First-principles data

Crystal & Symmetry & Case & observed & Theory & Remark & Result \\
\hline
ZnHOF & R3m & started as Cm & - & r²SCAN+D3(BJ)-ATM & - & static relative permittivity 6.8 \\
SnTaNbO$_6$ & Cm & -0.5% biaxial strain in the (001) plane & - & HSE06 hybrid DFT & - & min. optical phonon freq. at Γ (imag. as negative) -52.36 1/cm \\
HfSeTe & P3m1 & - & - & rVV10 & - & V/N 28.4 Å3/atom \\
ScFe & Pm-3m & - & - & PET-OMat-S (machine-learned potential) & without LO-TO splitting & highest phonon wavenumber at q = 0 (without LO–TO splitting) 240 1/cm \\
6H-cadmium(II) iodide & P3m1 & - & CdI2 (R-3m): volume 35.47 Å³/atom (diffraction) & DFT-LDA & - & V/N 34.2 Å3/atom \\
VMo$_3$ & Immm & - & - & PET-MAD-S 1.6 (machine-learned potential) & - & V/N 15.0 Å3/atom \\
ordered Hg$_{0.25}$Zn$_{0.5}$Cd$_{0.25}$S$_{0.25}$Se$_{0.75}$ & Cm & - & - & PET-OMat-S (machine-learned potential) & - & min. optical phonon freq. at Γ (imag. as negative) 27.34 1/cm \\
V$_2$ZnN & R-3m & - & - & r2SCAN meta-GGA & - & near-Fermi-level density of states (DOS, window half-width ≈ 0.2 eV) 0.585 states/eV per atom; avg. Fermi velocity v$_F$ 3.254 10⁵ m/s; orientationally averaged unscreened plasma frequency 4.136 eV; unscreened plasma energy in the basal plane 3.955 eV; ω$_p$ ∥ c 4.478 eV; bulk resistivity × MFP, directional mean 11.46 10⁻¹⁶ Ω m² \\
LiFeF4 & I-4 & - & - & HSE06 hybrid DFT & - & ΔH$_f$ -2.74 eV per atom \\
Zn$_6$Se$_5$S & P31m & - & - & r2SCAN meta-GGA & - & density ρ 5.106 g/cm3; avg. NN distance r$_{NN}$ 2.405 Å; unit-cell edge length a 6.871 Å; c lattice constant 6.516 Å; mean separation ⟨d⟩ between sulfur and its 4 closest neighbors 2.349 Å; mean separation ⟨d⟩ between selenium and its 4 closest neighbors 2.452 Å \\
ordered Zr$_2$Ge$_{0.5}$Si$_{0.5}$ & I422 & - & - & BLYP & doubtful: it includes the strain energy of another functional's geometry & ΔH$_f$ -0.60 eV per atom \\
MgLaZn$_2$Cd & I-4m2 & - & - & r2SCAN meta-GGA & - & near-Fermi-level density of states (DOS, window half-width ≈ 0.2 eV) 0.765 states/eV per atom; orientationally averaged unscreened plasma frequency 4.915 eV; unscreened plasma energy in the basal plane 5.274 eV; ω$_p$ ∥ c 4.102 eV; bulk resistivity × MFP, directional mean 11.27 10⁻¹⁶ Ω m²; in-plane ρ$_0$ × λ (⊥ c) 9.710 10⁻¹⁶ Ω m² \\
ScAl$_5$N$_6$ & P3m1 & -3% biaxial strain in the (0001) plane & - & r²SCANh & - & calculated direct band gap 4.023 eV \\
PbCd3TeSSe2 & Cm & - & - & DFT (PBEsol) & - & ΔH$_f$ -0.45 eV per atom \\
TiRuCu2 & P4/mmm & - & - & DFT (PBEsol) & - & elastic stiffness constant C$_{13}$ 142.4 GPa; elastic stiffness constant C$_{33}$ 288.9 GPa; elastic stiffness constant C$_{44}$ 121.2 GPa; orientationally averaged unscreened plasma frequency 2.668 eV; unscreened plasma energy in the basal plane 2.558 eV; ω$_p$ ∥ c 2.875 eV \\
wurtzite aluminium phosphide & P6$_3$mc & +2% biaxial strain in the (0001) plane, other dimensions held & - & DFT (PBEsol) & - & E$_{strained}$ − E$_{unstrained}$ 10.41 meV atom⁻¹; avg. in-plane stress (+ = tension) 3.925 GPa \\
TlIn$_3$H$_4$Te$_4$ & P1 & - & - & HSE06+D3(BJ) & - & calculated direct band gap 1.505 eV \\
γ-TiAl & P4/mmm & - & - & HSE06 hybrid DFT & - & V/N 16.0 Å3/atom \\
HfFe5 & F-43m & - & - & DFT-LDA & - & near-Fermi-level density of states (DOS, window half-width ≈ 0.2 eV) 1.006 states/eV per atom; spin polarisation of the electronic states near the Fermi level -24.23 %; max. atomic spin moment m$_s$ 2.756 μB \\
TaCu$_2$Al & Fm-3m & - & - & DFT (PBEsol) & - & min. optical phonon freq. at Γ (imag. as negative) 148.1 1/cm; e-ph coupling constant 0.451; electronic MFP λ$_e$ (T = 300 K) 4.994 nm \\
Pt2AgAu5 & I4/mmm & -3% uniaxial strain along [110], other dimensions held & - & r2SCAN meta-GGA & - & avg. NN distance r$_{NN}$ 2.827 Å; shortest Ag–neighbor distance in the first coordination shell 2.827 Å; longest Ag–neighbour distance in the first coordination sphere 2.870 Å \\
NaYIn$_2$Br$_6$ & R3 & - & - & DFT (PBEsol) & - & static relative permittivity 12.4 \\
MnFeAl$_2$ & Fm-3m & - & - & PET-OMat-S (machine-learned potential) & - & min. optical phonon freq. at Γ (imag. as negative) 200.3 1/cm \\
Sc$_2$Co$_3$PtAg$_2$ & Fmmm & - & - & r2SCAN meta-GGA & - & density ρ 9.319 g/cm3; avg. NN distance r$_{NN}$ 2.767 Å; unit-cell edge length a 7.801 Å; b 7.850 Å; c lattice constant 7.886 Å; mean separation ⟨d⟩ between platinum and its 12 closest neighbors 2.774 Å \\